Relaxed structures from a DFT study of Au on Si's site in Si2CN4 (Aea2)

They can include metastable forms and reference structures, such as a clean host or a free molecule. Learned potentials proposed many of the starting structures, and made any amorphous part.

A periodic cell (AuC12N48Si23, net moment 1 μB), relaxed in HSE06 with forces of up to 0.11 eV/Å left:
84
Lattice="10.9346 0 0 5.4673 -6.963 -7.2743 5.4673 6.963 -7.2743" pbc="T T T"
C 16.37 0.02 -14.339
C 10.858 -0.158 -13.76
N 10.857 0.959 -13.28
N 13.735 -1.197 -11.926
N 19.332 -1.193 -11.905
C 19.102 -0.013 -11.899
C 13.679 -0.002 -11.832
N 18.851 1.158 -11.846
N 13.624 1.188 -11.68
Si 7.659 -4.105 -9.715
Si 13.164 -4.137 -9.729
Si 10.443 -2.81 -9.741
Si 15.848 -2.701 -9.744
Si 11.492 2.834 -9.719
Si 16.957 2.897 -9.721
Si 8.762 4.185 -9.732
Si 14.219 4.173 -9.693
N 10.775 -1.168 -9.492
N 16.07 -1.047 -9.533
C 10.936 0.022 -9.5
C 16.339 0.116 -9.509
N 11.089 1.211 -9.45
N 16.594 1.284 -9.433
N 17.129 -3.574 -9.057
N 11.655 -3.771 -8.976
N 8.947 -3.222 -8.989
N 14.355 -3.142 -8.99
N 13.004 3.184 -8.959
N 7.534 3.253 -8.965
N 10.275 3.828 -8.978
N 15.742 3.847 -8.954
Au 5.854 -4.651 -7.422
Si 11.48 -4.14 -7.303
Si 8.764 -2.839 -7.319
Si 14.195 -2.823 -7.31
Si 7.699 2.79 -7.315
Si 13.147 2.811 -7.288
Si 15.91 4.098 -7.267
Si 10.416 4.16 -7.292
N 11.052 -5.754 -7.06
N 8.28 -1.24 -7.075
C 8.191 -0.042 -7.129
N 8.1 1.153 -7.136
N 13.822 -1.204 -6.999
C 13.656 -0.015 -7.044
N 13.476 1.169 -7.038
N 10.743 5.796 -7.023
N 5.435 5.684 -6.929
N 12.997 -3.814 -6.552
N 15.7 -3.17 -6.558
N 10.291 -3.127 -6.552
N 6.175 3.076 -6.554
N 8.901 3.768 -6.556
N 7.778 -3.984 -6.518
N 11.642 3.206 -6.538
N 14.386 3.749 -6.539
Si 13.149 -4.153 -4.867
Si 4.977 -2.868 -4.883
Si 10.425 -2.764 -4.868
Si 6.025 2.77 -4.867
Si 11.468 2.865 -4.857
Si 14.231 4.136 -4.873
Si 8.727 4.158 -4.89
Si 7.749 -4.18 -4.815
N 5.289 -1.217 -4.652
N 10.76 -1.125 -4.641
C 5.473 -0.034 -4.63
C 10.905 0.064 -4.639
N 11.043 1.254 -4.584
N 5.645 1.152 -4.549
N 6.223 -3.764 -4.115
N 11.656 -3.705 -4.118
N 3.46 -3.213 -4.113
N 8.932 -3.141 -4.091
N 7.543 3.149 -4.136
N 13.021 3.147 -4.132
N 4.818 3.774 -4.139
N 10.258 3.873 -4.148
N 2.913 -1.109 -2.265
C 8.219 0.018 -2.177
N 8.092 1.211 -2.156
N 8.35 -1.172 -2.14
C 2.592 0.036 -2.138
N 2.236 1.19 -1.965

A periodic cell (AuC12N48Si23, charge +1), relaxed in DD-RSH-CAM:
84
Lattice="10.9346 0 0 5.4673 -6.963 -7.2743 5.4673 6.963 -7.2743" pbc="T T T"
C 21.649 -0.072 -14.426
C 16.369 0.075 -14.355
C 19.131 0.057 -11.952
N 13.754 -1.214 -11.858
N 19.434 -1.101 -11.932
N 18.845 1.211 -11.927
Si 13.13 2.607 -11.642
C 13.611 -0.097 -11.529
N 11.554 3.091 -11.317
N 13.446 1.052 -11.189
Si 10.418 -2.912 -9.794
Si 16.896 2.809 -9.762
Si 7.617 -4.089 -9.733
Si 13.172 -4.145 -9.712
Si 15.925 -2.865 -9.68
Si 8.673 4.212 -9.719
Si 14.15 4.168 -9.676
Si 11.353 2.814 -9.627
N 16.178 -1.165 -9.527
C 16.397 -0.002 -9.544
N 16.613 1.181 -9.529
N 10.98 1.085 -9.339
C 10.732 -0.042 -9.153
N 17.096 -3.829 -9.068
N 11.642 -3.772 -8.989
N 8.922 -3.155 -9.021
N 14.355 -3.173 -8.97
N 12.902 3.172 -8.963
N 7.437 3.273 -8.971
N 15.648 3.722 -8.974
N 10.446 -1.246 -8.947
N 10.159 3.772 -8.915
Si 9.317 -2.124 -7.733
Si 11.468 -4.087 -7.297
Si 14.223 -2.779 -7.29
Si 13.087 2.829 -7.266
Si 7.637 2.927 -7.318
Si 15.822 4.036 -7.32
Si 10.369 4.214 -7.263
N 16.167 5.742 -7.171
N 13.8 -1.136 -7.128
C 13.626 0.035 -7.099
C 8.124 0.122 -7.067
N 7.997 1.287 -7.063
N 10.725 5.862 -7.096
N 11.045 -5.7 -7.016
N 8.3 -5.541 -6.971
Au 16.046 -5.124 -7.041
N 8.258 -1.082 -7.023
N 13.427 1.214 -7.039
N 10.245 -3.029 -6.607
N 14.332 3.796 -6.559
N 12.949 -3.711 -6.549
N 15.645 -3.158 -6.482
N 6.141 3.203 -6.537
N 11.591 3.253 -6.532
N 8.85 3.853 -6.533
N 7.922 -4.847 -6.241
Si 13.098 -4.093 -4.885
Si 4.89 -2.835 -4.87
Si 10.341 -2.736 -4.893
Si 6.005 2.771 -4.881
Si 14.199 4.207 -4.89
Si 11.474 2.875 -4.841
Si 8.726 4.107 -4.844
N 5.608 1.153 -4.668
N 11.145 1.21 -4.675
N 10.549 -1.099 -4.599
C 5.464 -0.037 -4.623
C 10.858 0.061 -4.65
N 5.328 -1.217 -4.533
N 11.568 -3.703 -4.151
N 13.006 3.256 -4.163
N 4.822 3.828 -4.175
N 3.393 -3.193 -4.075
N 8.844 -3.213 -4.09
N 7.505 3.145 -4.12
N 10.221 3.8 -4.122
N 2.687 1.243 -2.393
C 2.791 0.065 -2.328
N 8.33 -1.187 -2.165
N 2.912 -1.123 -2.204
C 8.171 -0.004 -2.206
N 8.008 1.171 -2.193

A periodic cell (AuC12N48Si23, net moment 1 μB), relaxed in DD-RSH-CAM with forces of up to 0.21 eV/Å left:
84
Lattice="10.9346 0 0 5.4673 -6.963 -7.2743 5.4673 6.963 -7.2743" pbc="T T T"
C 16.386 0.017 -14.361
C 10.767 -0.189 -13.767
N 10.767 0.921 -13.303
N 13.778 -1.172 -11.953
N 19.355 -1.186 -11.929
C 13.69 0.013 -11.877
C 19.111 -0.016 -11.922
N 18.847 1.145 -11.874
N 13.61 1.198 -11.755
Si 7.65 -4.1 -9.686
Si 13.159 -4.126 -9.719
Si 10.435 -2.808 -9.731
Si 15.848 -2.72 -9.739
Si 11.488 2.837 -9.708
Si 16.956 2.879 -9.71
Si 8.756 4.182 -9.72
Si 14.227 4.177 -9.661
N 16.098 -1.065 -9.555
N 10.765 -1.159 -9.525
C 10.949 0.02 -9.531
C 16.364 0.092 -9.53
N 11.128 1.199 -9.488
N 16.626 1.252 -9.464
N 11.655 -3.752 -8.959
N 17.097 -3.619 -9.047
N 8.943 -3.207 -8.963
N 14.353 -3.143 -8.979
N 10.259 3.801 -8.959
N 12.987 3.213 -8.936
N 7.519 3.268 -8.948
N 15.73 3.794 -8.921
Au 5.712 -4.706 -7.457
Si 11.492 -4.143 -7.292
Si 8.809 -2.782 -7.305
Si 14.193 -2.82 -7.3
Si 7.695 2.815 -7.302
Si 13.129 2.801 -7.274
Si 10.414 4.162 -7.282
Si 15.887 4.073 -7.243
N 11.094 -5.767 -7.08
N 8.36 -1.187 -7.073
C 8.224 -0.001 -7.127
C 13.641 -0.019 -7.07
N 8.087 1.177 -7.139
N 13.435 1.154 -7.068
N 10.735 5.804 -7.053
N 13.836 -1.195 -7.026
N 5.356 5.667 -6.945
N 7.803 -3.878 -6.467
N 12.993 -3.794 -6.533
N 10.3 -3.156 -6.524
N 15.691 -3.187 -6.547
N 6.181 3.097 -6.534
N 11.638 3.221 -6.515
N 14.376 3.7 -6.51
N 8.903 3.772 -6.541
Si 13.156 -4.161 -4.856
Si 4.973 -2.868 -4.878
Si 6.02 2.769 -4.859
Si 14.224 4.131 -4.857
Si 8.72 4.164 -4.88
Si 7.76 -4.149 -4.776
Si 10.436 -2.766 -4.845
Si 11.466 2.864 -4.838
N 5.266 -1.21 -4.685
N 10.742 -1.12 -4.653
C 5.479 -0.039 -4.66
C 10.921 0.058 -4.65
N 5.686 1.135 -4.589
N 11.093 1.235 -4.603
N 6.232 -3.736 -4.098
N 11.671 -3.698 -4.098
N 3.47 -3.232 -4.095
N 7.521 3.182 -4.117
N 12.999 3.186 -4.099
N 4.801 3.743 -4.115
N 10.234 3.844 -4.135
N 8.956 -3.154 -4.046
N 2.937 -1.108 -2.271
C 2.629 0.037 -2.159
C 8.229 0.027 -2.191
N 8.066 1.209 -2.184
N 8.398 -1.151 -2.149
N 2.288 1.187 -1.996

A periodic cell (AuC12N48Si23, atomic moments summing to 0.8 μB), relaxed in r2SCAN:
84
Lattice="10.9346 0 0 5.4673 -6.963 -7.2743 5.4673 6.963 -7.2743" pbc="T T T"
C 16.357 0.016 -14.34
C 10.836 -0.121 -13.726
N 10.802 0.995 -13.212
N 13.74 -1.193 -12.004
N 19.378 -1.18 -11.874
C 19.094 -0.007 -11.884
C 13.665 -0.002 -11.836
N 18.786 1.156 -11.835
N 13.581 1.184 -11.613
Si 7.695 -4.127 -9.745
Si 13.176 -4.128 -9.728
Si 10.449 -2.81 -9.738
Si 15.87 -2.726 -9.738
Si 11.507 2.834 -9.727
Si 16.948 2.888 -9.728
Si 8.759 4.132 -9.726
Si 14.226 4.179 -9.71
N 10.794 -1.177 -9.484
N 16.138 -1.084 -9.485
C 10.959 0.018 -9.501
C 16.33 0.102 -9.499
N 11.118 1.212 -9.447
N 16.496 1.294 -9.449
N 17.133 -3.664 -9.089
N 11.66 -3.777 -8.981
N 8.944 -3.209 -8.994
N 14.367 -3.135 -8.988
N 7.54 3.174 -8.972
N 13.023 3.184 -8.968
N 10.282 3.805 -8.981
N 15.759 3.882 -8.965
Au 5.868 -4.62 -7.361
Si 11.484 -4.142 -7.307
Si 8.752 -2.872 -7.318
Si 14.178 -2.792 -7.311
Si 7.698 2.757 -7.313
Si 13.165 2.837 -7.292
Si 10.416 4.148 -7.304
Si 15.919 4.127 -7.276
N 11.043 -5.751 -7.059
N 13.682 -1.192 -7.06
C 8.147 -0.086 -7.093
C 13.623 0.013 -7.055
N 8.074 1.117 -7.095
N 8.208 -1.294 -7.033
N 13.542 1.215 -6.989
N 10.722 5.786 -7.015
N 5.418 5.725 -6.915
N 13.004 -3.821 -6.557
N 10.294 -3.122 -6.562
N 15.691 -3.029 -6.551
N 6.179 3.1 -6.559
N 8.91 3.732 -6.564
N 14.391 3.799 -6.552
N 7.776 -4.048 -6.535
N 11.654 3.213 -6.55
Si 13.137 -4.156 -4.871
Si 4.957 -2.838 -4.863
Si 10.419 -2.761 -4.877
Si 6.038 2.789 -4.87
Si 11.481 2.875 -4.869
Si 8.741 4.155 -4.905
Si 14.248 4.155 -4.878
Si 7.737 -4.193 -4.821
N 10.738 -1.122 -4.631
C 5.457 -0.015 -4.587
C 10.903 0.071 -4.644
N 5.684 1.17 -4.557
N 11.054 1.266 -4.595
N 5.212 -1.193 -4.543
N 13.03 3.172 -4.153
N 10.272 3.884 -4.152
N 6.218 -3.745 -4.123
N 11.649 -3.698 -4.122
N 3.455 -3.25 -4.108
N 8.926 -3.149 -4.109
N 7.555 3.163 -4.134
N 4.829 3.782 -4.139
N 2.893 -1.193 -2.224
N 8.319 -1.175 -2.172
C 2.682 -0.007 -2.21
C 8.22 0.025 -2.191
N 2.439 1.177 -2.132
N 8.119 1.226 -2.142
